Simulation summary

Compound	Space group	Case	Functional	Remark	Result	expt.
MnPt3	P4/mmm	+1.6% biaxial strain in the (001) plane	GGA-PBEsol	-	density of states within about 0.4 eV of the Fermi level 0.906 states/eV per atom; largest spin moment on one atom 3.293 μB; mean in-plane stress, positive in tension 4.949 GPa	unstrained MnPt3 (Pm-3m): ordered moment 3.6 μB (for Mn, 77 K, neutron diffraction with magnetization)
VAu2	Cmcm	+3.6% biaxial strain in the (010) plane, other dimensions held	GGA-PBEsol	-	density of states within about 0.4 eV of the Fermi level 0.960 states/eV per atom; largest spin moment on one atom 2.049 μB; energy relative to the unstrained cell 46.77 meV/atom; mean in-plane stress, positive in tension 11.53 GPa	-
CoAg2GeSe4	#31	parallel spin alignment	DFT-LDA	doubtful: this method may have relaxed the cell to another structure than the given one	density of states within about 0.4 eV of the Fermi level 0.605 states/eV per atom; spin polarisation near the Fermi level -28.57 %; largest spin moment on one atom 1.523 μB	-
Y6P3As2Bi	#12	in the La6P3As2Bi lattice	GGA-PBEsol	-	density of states within about 0.4 eV of the Fermi level 0.149 states/eV per atom	-